DFT results

SiSn [P3m1] by PBEsol -> enthalpy of formation 0.2 eV per atom
AlCo2Ti [P4/mmm] by MACE-MPA-0 (machine-learned potential) -> atomic volume 12 Å3/atom
SnCuAu2 [P-6m2] by rSCAN (remark: doubtful: it includes the strain energy of another functional's geometry) -> enthalpy of formation 0.1 eV per atom
PbBr2, sheet by PW91 -> electron affinity (EA) 4.3 eV
NbMo3N4 [P-6m2], P-6m2 order with 6% unlike pairs by PET-MAD-S 1.6 (machine-learned potential) -> atomic volume 10 Å3/atom
RuCa2O4 [Cmce], (001) in-plane biaxial strain of +1% by PET-OMat-S (machine-learned potential) -> atomic volume 13 Å3/atom; vs expt.: unstrained RuCa2O4 (Pbca): volume 12.69 Å³/atom (diffraction)
AgNi3Li3O8 [R-3m], (0001) in-plane biaxial strain of +3% by PBEsol (remark: doubtful: the average over energy may be far from the value at the Fermi level itself, and can even change the other way) -> DOS within ~0.4 eV of E_F 0.516 states/eV per atom
NiSnTe2 [R-3m] by PBEsol -> atomic volume 23 Å3/atom
Tl2SnCl6 [Fm-3m], at 1 GPa by LDA (VWN) -> theoretical E_g^dir 2.035 eV
ordered PbS0.5Se0.5 [P4/nmm] by HSE06 -> theoretical E_g^dir 0.841 eV; vs expt.: PbS0.5Se0.5 (alloy, Fm-3m): band gap 0.33 eV (300 K)
HfSi5N8 [I-4] by PBE -> enthalpy of formation -0.9 eV per atom
ordered Al0.625In0.375P0.25As0.25Sb0.5 [Cm] by PBE -> enthalpy of formation -0.2 eV per atom
Cd3Au [Pm-3m] by PET-OMAD-S (machine-learned potential) -> polycrystalline shear modulus in the Voigt-Reuss-Hill approximation 6.34 GPa, Hill-averaged Young's modulus 18.51 GPa, c11 89.95 GPa, c12 69.29 GPa, c44 4.52 GPa, Poisson's ratio (Hill) 0.460
Co5NbTa2Ti2 [P4/mmm], (110) in-plane biaxial strain of +3% by vdW-DF -> theoretical energy band gap 0.0 eV
RuWN [P4/nmm], +2.4% strain along the [100] axis, no transverse cell relaxation by vdW-DF-cx -> DOS within ~0.2 eV of E_F 0.726 states/eV per atom
Ga2InP3 [P3m1] by PBE0 -> theoretical energy band gap 2.2 eV
Ga4In3N2As5 [R3m] by PET-OMAD-S (machine-learned potential) -> lowest Γ-point phonon frequency excluding acoustic modes (imaginary reported as negative) 17.07 cm^-1
Ni3Fe2Mn [P4/mmm], (001) in-plane biaxial strain of +0.5% by PBEsol -> net spin moment 1.3 μ_B/atom
Zr2HfCN2 [C2/m] by PBEsol -> enthalpy of formation -1.7 eV per atom
ordered CsGeCl1.5I1.5 [P-4m2] by r2SCAN -> CBM effective mass 0.12 m_0
IrPtGeSi [Pm] by PBE -> atomic volume 16 Å3/atom
RuTiSr2O6 [P4/mmm], -1.5% uniaxial deformation along [100] by PBE -> theoretical energy band gap 0.0 eV
ordered Mn3Si0.5Sn0.5C [P4/mmm] by r2SCAN -> net spin moment 1.5 μ_B/atom
cubic perovskite GaLaO3 by PBE -> theoretical E_g^dir 3.662 eV; vs expt.: GaLaO3 (orthorhombic perovskite, Pnma): band gap 4.4 eV